First-principles data

HSE06 run on MgZn2Te3, film, in (100) orientation,, ~11 Å thick ({110} of the parent cubic lattice) finished: IP = 5.90 eV
PBEsol run on Li2AgP (P63/mmc, No. 194), (0001) surface, 3.8 Å thick film finished: IP = 1.68 eV
PBE run on Ge3C (R3m, No. 160), (11-20) surface, 7.3 Å thick film finished: IP = 4.24 eV
BLYP run on beta-Sn3N4 (P63/m), (0001) surface, 3.4 Å film finished: IP = 5.85 eV [expt.: Sn3N4 (Fd-3m): ionisation energy = 5.9 eV (film)]